CrFe₂AlB₄ (Pmmm); r²SCAN; a-axis lattice constant 2.901 Å; cell parameter along the b axis 2.909 Å; c lattice constant 8.056 Å
Ag₁₄GaGe (Amm2), neutral silver monovacancy (V_Ag) (site 3 of 7), pure-element reservoirs, 32-atom supercell; LDA (remark: doubtful: it includes the strain energy of another functional's geometry); formation energy E_f 1.4 eV
Ca3SbBr3 (Pm-3m), neutral Sb vacancy, 28-atom cell, from the pure elements; MACE-MPA-0 (machine-learned potential); formation energy E_f 3.3 eV
ScPd2Cu, (100) film, about 10 Å thick ({110} on the underlying tetragonal axes), with Ag for the outermost Cu; HSE06; calculated band gap E_g 0.0 eV
Ag₂CuSnSe₄ (I4̄), gold atom occupying a copper lattice site (Au_Cu), on 1 of 4 sublattice sites; PBEsol; ΔE_sub 0.6 eV
Mg₂GeO₄ (P3̄m1); SevenNet-0+D3(BJ) (machine-learned potential); atomic volume 11 A^3/atom [experimental value: Mg2GeO4 (Fd-3m): volume = 10.01 Å³/atom (diffraction)]
La₂Cu₂O₅ (Pbam), iron atom occupying a copper lattice site (Fe_Cu), on 1 of 8 sublattice sites; r²SCAN (remark: doubtful); spin polarization near E_F 3.60 %; net spin magnetization integrated over the cell 4.51 μB
TlMnSbI₆(112̄0) surface (P312), 3.8 Å thick film; SevenNet-0 (machine-learned potential); surface energy γ 0.1 J m-2
ordered Rb₀.₅Na₀.₅HgBr₃(112̄0) surface (R3̄), 7.1 Å thick film; PBEsol (remark: doubtful: the cells may differ in a second way, such as a distortion that only some of them made, so their differences needn't come from the stated change); E_vac − E_VBM 6.7 eV
Cs3Bi2Cl9 (P321), Sb substituting for Bi, 1 in 4; PBEsol+D3(BJ) (remark: doubtful: it includes the strain energy of another functional's geometry); ΔE_sub 0.4 eV
PdNiCu4, (110) film, about 9 Å thick; HLE17; mean density of states in a window of roughly ±0.2 eV centred on E_F 0.345 states/eV per atom
Ba₂PtAl(112̄0) surface (R3m), 8.9 Å thick film; WC; mean density of states in a window of roughly ±0.2 eV centred on E_F 0.727 states/eV per atom
ordered In₀.₂Al₀.₈Sb(1 0 0) surface (I4̄), 14.8 Å thick film; PBEsol; E_vac − E_VBM 4.7 eV
Sc₅SiTe₄ (I4/m); PET-OMat-S (machine-learned potential); lowest Γ-point phonon frequency excluding acoustic modes (imaginary reported as negative) 56.58 cm-1
Ag₄Al(1 0 1) surface (I4/m), 10.2 Å thick film; TASK; work function 3.7 eV
Cr₂₃C₆ (Fm3̄m), gold atom occupying a chromium lattice site (Au_Cr) (4-fold site), on 1 of 23 sublattice sites; PET-OMat-S (machine-learned potential); ΔE_sub 1.5 eV